Simulation summary

## Cu$_7$Rh$_3$ [C2/m, No. 12]
r2SCAN+D3(BJ)-ATM results
volume per atom: 12.2 A^3/atom

## Fe3CoPt2Ni6 [Pm]
MACE-MPA-0 (machine-learned potential) results
volume per atom: 12.1 A^3/atom

## TiNbC2 [P4/mmm]
PET-MAD-S 1.6 (machine-learned potential) results
volume per atom: 10.8 A^3/atom

## CaSn2Br6 [C2/m]
rVV10 results
volume per atom: 33.6 A^3/atom

## GaPdU [P$\bar{6}$2m, No. 189]
DFT (PBEsol) results
volume per atom: 18.5 A^3/atom

## Ag6Te2Se6BrCl [R3m]
DFT (PBEsol) results
volume per atom: 27.1 A^3/atom

## Cr$_8$TiV$_3$ [P$\bar{4}$m2, No. 115]
r2SCAN meta-GGA results
volume per atom: 12.5 A^3/atom

## CsKLiSb [P21/m]
DFT (PBEsol) results
volume per atom: 37.6 A^3/atom

## Ta5Nb3N6 [C2/m]
HSE06 hybrid DFT results
volume per atom: 11.7 A^3/atom

## CaRh2GaSi [P4/nmm]
r2SCAN+SOC results
volume per atom: 17.1 A^3/atom

## NbPd [C2/m, No. 12]
PET-MAD-S 1.6 (machine-learned potential) results
volume per atom: 16.5 A^3/atom

## V3C2 [Cmcm]
PET-OMat-S (machine-learned potential) results
volume per atom: 9.8 A^3/atom

## ordered NaLiMg$_{0.5}$Zn$_{0.5}$Te$_2$ [Cm, No. 8]
PET-MAD-S 1.6+D3(BJ) (machine-learned potential) results
volume per atom: 26.1 A^3/atom

## NbTe2 [Cm]
rVV10 results
volume per atom: 28.1 A^3/atom
measured: NbTe2 (C2/m): volume 26.20 Å³/atom (diffraction)

## CaClCsFH [Pmmm, No. 47]
HISS results
volume per atom: 24.0 A^3/atom

## ordered Si$_{0.5}$Sn$_{0.5}$ [Pmna, No. 53]
SevenNet-l3i5 (machine-learned potential) results
volume per atom: 27.1 A^3/atom

## Ag$_4$Te$_4$Ti [I$\bar{4}$2m, No. 121]
optB88-vdW results
volume per atom: 29.6 A^3/atom

## Ni5AsSe2 [Fmmm]
r2SCAN+D3(BJ) results
volume per atom: 14.3 A^3/atom

## CaIn2Te4 [I422]
PET-MAD-S 1.6+D3(BJ) (machine-learned potential) results
volume per atom: 33.2 A^3/atom

## ordered WSe$_{1.75}$S$_{0.25}$ [Cm, No. 8]
r2SCAN+D3(BJ) results
volume per atom: 20.2 A^3/atom

## ordered RuSi$_{0.75}$Ge$_{0.25}$ [R3, No. 146]
HSE06 hybrid DFT results
volume per atom: 13.2 A^3/atom

## Li2SiO3 [Cmc21]
rigid-ion Morse (force field) results
volume per atom: 10.0 A^3/atom
measured: volume 9.84 Å³/atom (diffraction)

## ordered BaPt$_2$As$_{0.5}$P$_{0.5}$ [F222, No. 22]
HSE06 hybrid DFT results
volume per atom: 27.0 A^3/atom

## LaSc$_5$Zn$_4$ [P4/mmm, No. 123]
DFT (PBEsol) results
volume per atom: 20.1 A^3/atom